DFT-LDA predicts that SrLa2FeO6 in R-3 has an electronic density of states near the Fermi level (within about 0.2 eV) of 0.565 states/eV per atom, a degree of spin polarisation around EF of -100 % and a highest spin magnetic moment among all atomic sites of 1.617 Bohr magnetons.
PBE+D3(BJ) gives ordered In0.25Ga0.75Se in #8 a shortest In–neighbor distance in the first coordination shell of 2.586 Å and a maximum distance from In to its first-shell neighbors of 2.633 Å.
DFT (PBEsol) gives Rb3Ge3Br2ClI6 in #8 (-1.5% biaxial strain in the (001) plane) a maximum distance from Br to its first-shell neighbors of 2.555 Å and a lattice strain Δd/d0 of the (001) planes of 1.765 %.
PET-OMat-S (machine-learned potential) gives PbCdSeTe in #160 (+1.6% uniaxial strain along [0001]) an elastic strain energy of 0.832 meV per atom and a σ (uniaxial, tension positive) of 0.592 GPa.
DFT (PBEsol) gives Ga4As3P in Cm (-2% biaxial strain in the (001) plane) a maximum distance from Ga to its first-shell neighbors of 2.440 Å and a lattice strain Δd/d0 of the (001) planes of 1.431 %.
PET-OMAD-S (machine-learned potential) predicts that Hf2ZrNbO8 in #25 (-1% uniaxial strain along [100]) has a mean atomic volume of 10.7 Å³ per atom.
DFT (PBEsol) gives ZnInAlO4 in Imma (-1.5% uniaxial strain along [010]) an electron band mass of 0.25 m0.
RPBE gives MnAg in #221 (remark: not the ground state) an electronic density of states near the Fermi level (within about 0.2 eV) of 0.593 states/eV per atom, a ⟨vF⟩ of 6.358 10⁵ m/s, a degree of spin polarisation around EF of -42.57 % and a highest spin magnetic moment among all atomic sites of 4.000 Bohr magnetons.
PET-OMat-S (machine-learned potential) predicts that zinc blende boron monophosphide in #216 (-4.5% uniaxial strain along [111]) has a mean atomic volume of 11.3 Å³ per atom. When unstrained BP (F-43m) is measured, the volume is 11.68 Å³/atom (diffraction).
PET-OMAD-S (machine-learned potential) gives PtAu in #227 a heat of formation of 0.04 eV per atom.
DFT (PBE) gives Cu2GePAs in #99 a mass per unit volume of 5.616 g cm⁻³, an average nearest-neighbor distance of 2.503 Å, a unit-cell parameter a of 3.643 Å, a c-axis length of 6.811 Å and an average of the 5 shortest interatomic distances from the Ge site of 2.690 Å.
GFN1-xTB (tight binding) predicts that Si3C in P-4m2 (+3.6% biaxial strain in the (001) plane) has a mean atomic volume of 16.6 Å³ per atom.
RPBE gives Co3Au3Sn2 in #160 (remark: doubtful: it includes the strain energy of another functional's geometry) a heat of formation of 0.32 eV per atom.
GW (G0W0 from PBE) gives SnO2 in P3121 a calculated minimum vertical band gap of 3.215 eV. In the lab, SnO2 (P42/mnm) shows a band gap of 3.5 eV (approximate).
PET-OMat-S (machine-learned potential) gives K3TaNb2O9 in #99 (+3% shear strain between [110] and [001]) (remark: doubtful: the cells may differ in a second way, such as a distortion that only some of them made, so their differences needn't come from the stated change) an elastic strain energy of 1.824 meV per atom.
r2SCAN meta-GGA gives MgZn2Te3 in #44 (+1% biaxial strain in the (001) plane) a mh* (harmonic average over directions) of 0.297 m0, an elastic strain energy of 1.045 meV per atom and a mean in-plane stress σ∥ (positive = tensile) of 0.546 GPa.